Simulation summary

According to r²SCAN, the neutral copper interstitial (Cu_i) in GaAl4P5 in #8 (calculated in a cell of 30 atoms) (remark: doubtful) has a net spin magnetisation per cell of 0.269 Bohr magnetons and a maximum atom-resolved spin moment of 0.028 Bohr magnetons.
At the PBE level, the (0001) surface of Fe2PtNi9 in P-3m1 (12.4 Å film) shows a surface energy per unit area of 2.11 J/m².
According to PET-MAD-S 1.6 (machine-learned potential), GaAlNP in #156 has a Voigt–Reuss–Hill shear modulus of 59.29 GPa, a Young's modulus E in the Hill approximation of 150.8 GPa, a C11 of 176.3 GPa, a C12 of 62.80 GPa, a C13 of 65.68 GPa and a C33 of 264.1 GPa.
At the r2SCAN+rVV10 level, a thin (100)-oriented layer of GeTe (around 12 Å in thickness) shows a VBM depth below vacuum of 4.23 eV.
According to HSE06@PBE, a (11-20)-oriented NaSnP surface in #186 (film 3.8 angstroms in thickness) has a CBM depth below vacuum of 2.90 eV.
At the PBEsol level, a (10-10)-oriented NaSrAs surface in #189 (film 20.2 angstroms in thickness) shows a surface energy per unit area of 0.72 J/m².
According to r²SCAN, a (0001)-oriented Ag2In3 surface in #164 (film 17.5 angstroms in thickness) has a work function of 4.37 eV.
According to PBEsol, A15 Cr3Ge has a density of electronic states g(E) within roughly 0.4 eV on either side of the Fermi level of 0.741 states/eV per atom.
At the PBE+D3 level, a two-dimensional crystal of Cu3Bi2 in #164 (number of layers: 2) shows a work function of 4.08 eV.
According to PBEsol, the neutral hydrogen interstitial (H_i) in willemite-II Si3N4 (calculated in a cell of 28 atoms) has a theoretical largest Eg near the Fermi energy of 3.870 eV and a theoretical highest occupied to lowest unoccupied eigenvalue gap of 0.000 eV. In experiments on undoped Si3N4 (amorphous), the band gap is 5.0 eV (298 K).
According to PBE, the (11-20) surface of MnTiAsSb in P3m1 (7.5 Å film) has a density of electronic states g(E) within roughly 0.2 eV on either side of the Fermi level of 0.711 states/eV per atom, a spin polarisation near the Fermi level of 6.45 % and a maximum atom-resolved spin moment of 3.514 Bohr magnetons.
According to PBE, a sulfur atom occupying a nitrogen lattice site (S_N) (next to 2 Hf and 4 Ti) in Hf3TiC2N2 in #99 (substitution level 1/8) has a lattice constant a of 3.239 Å, a cell parameter along the c axis of 9.192 Å, an avg. dopant–NN distance (6 neighbors) of 2.477 Å and a ΔV/V (per-atom volumes) of 2.859 %.
According to PBE, neutral antisite zirconium on the tantalum sublattice (Zr_Ta) (next to 4 Si, 7 Ta and 4 Zr) in ZrTa3Si2 in #26 (calculated in a cell of 24 atoms) has a density of electronic states g(E) within roughly 0.4 eV on either side of the Fermi level of 0.576 states/eV per atom.
At the optB88-vdW level, a (10-10) film of SnCu (about 7 Å thick, with Al for the outermost Sn) shows a density of electronic states g(E) within roughly 0.2 eV on either side of the Fermi level of 0.392 states/eV per atom.
According to PET-MAD-S 1.6 (machine-learned potential), HfMoN2 in #187 has an average volume per atom of 10.9 Å3/atom.
At the mBJ level, zinc substituting for boron (site 3 of 3) in monoclinic AlBN$_{2}$ in Cm, monoclinic (11.1% Zn doping) shows a maximum atom-resolved spin moment of 0.376 Bohr magnetons.
At the PET-MAD-S 1.6 (machine-learned potential) level, HfZr2TiN4 in Pmm2 shows a bulk elastic modulus of 219 GPa.
According to PBE+D3(BJ), sodalite-type MgO has an average volume per atom of 14.5 Å3/atom. As measured, MgO (Fm-3m) has a volume of 9.34 Å³/atom (diffraction).
At the PBEsol level, a (010)-oriented BaH2 surface in #62 (film 6.2 angstroms in thickness) shows a film thickness (nucleus to nucleus) of 4.716 Å and a min. internuclear distance of 2.413 Å.
According to PBEsol, the (11-20) surface of LaYAl6 in P-6m2 (9.6 Å film) has a density of electronic states g(E) within roughly 0.2 eV on either side of the Fermi level of 0.578 states/eV per atom.
According to PBEsol, a (110)-oriented In surface in #229 (film 13.2 angstroms in thickness) has a work function of 3.89 eV. In experiments on In (I4/mmm), the work function is 4.15 eV (polycrystal).
At the LDA level, a (110)-oriented cubic Na3Bi surface (film 8.1 angstroms in thickness) shows a work function of 3.24 eV.
According to GLLB-SC, the (110) surface of zinc-blende CuCl in F-43m (17.3 Å film) (remark: doubtful: the cells may differ in a second way, such as a distortion that only some of them made, so their differences needn't come from the stated change) has a theoretical minimum direct band gap of 3.308 eV. In the lab, bulk CuCl (F-43m) shows a band gap of 3.4 eV (4 K).
According to PBEsol, a (11-20)-oriented CdMnSe2 surface in #160 (film 4.3 angstroms in thickness) has a theoretical bandgap of 0.80 eV.
According to HSE06@PBE, a thin (10-10)-oriented layer of ZnS (around 10 Å in thickness) has a VBM depth below vacuum of 6.84 eV.
At the PBEsol level, a (10-10)-oriented MoIr surface in #166 (film 6.3 angstroms in thickness) shows a surface energy per unit area of 3.12 J/m².
According to PBE+D3(BJ), TiSnS4 in #164 has a theoretical largest Eg near the Fermi energy of 0.268 eV and a theoretical highest occupied to lowest unoccupied eigenvalue gap of 0.268 eV.
According to PBEsol, CdCoTe2 in #160 (remark: not the ground state) has a density of electronic states g(E) within roughly 0.2 eV on either side of the Fermi level of 0.796 states/eV per atom and a maximum atom-resolved spin moment of 1.563 Bohr magnetons.
According to PBE, a (11-20)-oriented Ga2AlP2As surface in #156 (film 7.9 angstroms in thickness) has a VBM depth below vacuum of 5.36 eV.
At the r²SCAN level, VNbC2 in #187 shows a net spin moment of 0.32 Bohr magnetons per atom.
According to LDA, a (10-10)-oriented B4 MgS surface (film 10.5 angstroms in thickness) has a VBM depth below vacuum of 6.58 eV.
According to HSEsol, a two-dimensional crystal of InGaTe2 (remark: doubtful) has a VBM depth below vacuum of 5.89 eV.